DFT results

Q: What does HSE06 give for Hg3 Mg1 Se4 (P-43m)?
A: The computed smallest direct gap is 0.748 eV.

Q: What does HSE06 give for Ag1 Mg1 Rb1 Te2 (I-4m2) (under uniaxial strain of +1% in the [001] direction)?
A: The computed smallest direct gap is 2.331 eV.

Q: What does HSE06 give for As2 B4 P1 Sb1 (R3m) (+1% biaxial (11-20) strain at constant perpendicular cell length)?
A: The computed smallest direct gap is 2.376 eV, the energy relative to the unstrained cell is 3.223 meV/atom and the mean in-plane stress, positive in tension is 3.579 GPa.

When ScN (rock-salt, Fm-3m) is measured, the smallest direct gap is 2.1 eV.
Q: What does TASK give for h-ScN (P63/mmc)?
A: The computed smallest direct gap is 2.060 eV.

Task: estimate the SG4 result for Ba1 Cl1 H1 O1 (P6_3mc) (lattice parameters set to BaHOBr values).
Answer: computed smallest direct gap 4.920 eV

Task: estimate the HSE06 result for K1 Rb1 S1 Se1 (P3m1) (lattice parameters set to CsKSeS values).
Answer: computed smallest direct gap 2.220 eV

In experiments on unstrained KSbS2 (C2/c), the band gap is 1.67 eV (polycrystal, 300 K, database entry flagged as not calculated).
Q: What does HSE06 give for KSbS2 (C2/c) (-1.5% uniaxial strain along [010])?
A: The computed smallest direct gap is 2.313 eV.

Measurements on Ag2ZnSiS4 (Pc) find an optical gap of 3.28 eV.
Q: What does HISS give for Ag2ZnSiS4 (I-4)?
A: The computed smallest direct gap is 3.603 eV.

Task: estimate the evGW@r2SCAN result for Sc2Se2Te (Immm) (+1.5% biaxial strain in the (100) plane, other dimensions held).
Answer: computed smallest direct gap 3.126 eV

Task: estimate the PBEsol result for Au1 Ir1 S2 (R-3m).
Answer: computed smallest direct gap 1.345 eV

Q: What does HSE06 give for Cs2 Se3 Ti1 (Cmcm)?
A: The computed smallest direct gap is 1.854 eV.

Q: What does HSE06 give for AlBN2 (P-4m2) (at 10 GPa)?
A: The computed smallest direct gap is 4.436 eV.

Q: What does rSCAN give for Lu1 Mg1 N1 O1 (P4/mmm)?
A: The computed smallest direct gap is 1.329 eV.

Q: What does RS-DDH give for Bi2 Ge1 Se4 (R-3m) (under 1 GPa)?
A: The computed smallest direct gap is 0.526 eV.

Q: What does BEEF-vdW give for Cl6 Mg1 Rb1 Rh1 (P312)?
A: The computed smallest direct gap is 1.826 eV.

Q: What does AM05 give for F1 Na3 Te1 (Pm-3m)?
A: The computed smallest direct gap is 2.528 eV.